Ba3Mg2Cu2As4 in P-3m1 / HISS / computed smallest valence-to-conduction band gap at the same k-point: 1.523 eV / hole effective mass (harmonic mean over directions): 0.204 m0
ZnGaNO in Pca2$_1$ / r2SCAN+rVV10 / computed smallest valence-to-conduction band gap at the same k-point: 1.720 eV
NaTaF$_6$ in P4$_2$/mcm / HSE06 / computed smallest valence-to-conduction band gap at the same k-point: 8.286 eV
Cd$_4$Hg$_2$S$_3$TeSe$_2$ in Cm / GW (G₀W₀@r2SCAN) / computed smallest valence-to-conduction band gap at the same k-point: 0.715 eV
Ga$_5$P$_4$Sb in R3m, pressurized to 1.5 GPa / evGW0@r2SCAN (remark: doubtful) / computed smallest valence-to-conduction band gap at the same k-point: 0.998 eV
SrAlInSnO$_6$ in R3 / r2SCAN+D3(BJ) / computed smallest valence-to-conduction band gap at the same k-point: 3.584 eV
MgBe$_2$As$_2$ in P$\bar{3}$m1 / B1WC / computed smallest valence-to-conduction band gap at the same k-point: 3.377 eV
Ag$_2$Na$_3$H$_5$ in C2/m / GW (G₀W₀@r2SCAN) / computed smallest valence-to-conduction band gap at the same k-point: 2.990 eV
zinc blende ZnSe in F$\bar{4}$3m, +2% biaxial (110) strain at constant perpendicular cell length / HSE06 / computed smallest valence-to-conduction band gap at the same k-point: 2.181 eV [lab value: ZnSe (F-43m): band gap = 2.7 eV (p-type)]
calomel (HgCl) / M06-SX / computed smallest valence-to-conduction band gap at the same k-point: 4.377 eV
Ag$_3$VTe$_4$ in P$\bar{4}$3m, (110) in-plane biaxial strain of +2% / HISS / computed smallest valence-to-conduction band gap at the same k-point: 1.561 eV / elastic strain energy: 2.423 meV atom⁻¹ / average in-plane normal stress (+ tensile, − compressive): 0.549 GPa
Sn$_4$Ge$_2$SeTe$_5$ in P3m1 / TASK / computed smallest valence-to-conduction band gap at the same k-point: 0.419 eV
CsRbAu$_2$Te$_2$Se$_4$ in C2, +1% [100] uniaxial strain, lateral dimensions fixed / HSE06 / computed smallest valence-to-conduction band gap at the same k-point: 2.005 eV
SrAs$_3$ in C2/m / r2SCANh / computed smallest valence-to-conduction band gap at the same k-point: 1.311 eV
ZrMoS4 in Pm / MN12-SX (remark: doubtful) / computed smallest valence-to-conduction band gap at the same k-point: 0.386 eV
AgAlS$_2$ in P3m1, (0001) in-plane biaxial strain of -1.5% / HISS / computed smallest valence-to-conduction band gap at the same k-point: 3.388 eV [lab value: AgAlS2 (I-42d): band gap = 3.19 eV (the energy of the direct band-edge exciton, at 300 K, by thermoreflectance spectroscopy, on a single crystal)]
Ta$_2$O$_5$ in Cmmm, pressurized to 6 GPa / DD-r2SCANH / computed smallest valence-to-conduction band gap at the same k-point: 5.070 eV [lab value: Ta2O5 (Amm2) at ambient pressure: band gap = 4.0 eV (powder, diffuse reflectance)]
Li$_2$TlSb in Fm$\bar{3}$m / LDA (remark: doubtful: the gap is so narrow that the bands may be crossed or inverted) / computed smallest valence-to-conduction band gap at the same k-point: 0.124 eV
Mg3ZnO4 in Pm-3m / r2SCANh / computed smallest valence-to-conduction band gap at the same k-point: 5.196 eV
PbF$_4$ in I4$_1$/amd / LDA / computed smallest valence-to-conduction band gap at the same k-point: 1.653 eV
ScAlN2 in P4/nmm / LDA / computed smallest valence-to-conduction band gap at the same k-point: 0.156 eV
SiGeO$_4$ in Cc, (001) in-plane biaxial strain of +0.8% / HSE06 / computed smallest valence-to-conduction band gap at the same k-point: 6.650 eV
AlGeTe$_3$ in P$\bar{3}$1m / HSE06 / computed smallest valence-to-conduction band gap at the same k-point: 1.759 eV
zinc blende CdS / GW (G₀W₀@PBE) / computed smallest valence-to-conduction band gap at the same k-point: 1.928 eV [lab value: band gap = 2.5 eV]
2H-GaP, pressurized to 2 GPa / WC / computed smallest valence-to-conduction band gap at the same k-point: 1.339 eV [lab value: GaP (P63mc): band gap = 2.19 eV (nanostructure, film, 10 K, photoluminescence excitation)]
TiPtSi in F$\bar{4}$3m, (001) in-plane biaxial strain of -0.5% / DD-RSH-CAM / computed smallest valence-to-conduction band gap at the same k-point: 2.498 eV
Ti2Ir2BiSb in P-4m2 / PBEsol / computed smallest valence-to-conduction band gap at the same k-point: 0.802 eV
Ga$_2$AlInAs$_3$Sb in Cm, (100) in-plane biaxial strain of +2% / evGW0@r2SCAN / computed smallest valence-to-conduction band gap at the same k-point: 0.758 eV
2H-ZnS / HSE06 / computed smallest valence-to-conduction band gap at the same k-point: 3.305 eV [lab value: band gap = 3.91 eV (2H, 2 K, gap at Gamma)]
cotunnite HfO2 in Pnma, -2.4% biaxial strain in the (001) plane / HSE06 / computed smallest valence-to-conduction band gap at the same k-point: 4.947 eV / elastic strain energy: 17.54 meV atom⁻¹ / average in-plane normal stress (+ tensile, − compressive): -12.32 GPa [lab value: unstrained HfO2 (phase not stated): smallest direct gap = 5.9 eV]
MgZn$_5$S$_3$Se$_3$ in P3m1 / LDA / computed smallest valence-to-conduction band gap at the same k-point: 1.430 eV
layered perovskite K$_2$SrTa$_2$O$_7$ / HSE06 / computed smallest valence-to-conduction band gap at the same k-point: 4.034 eV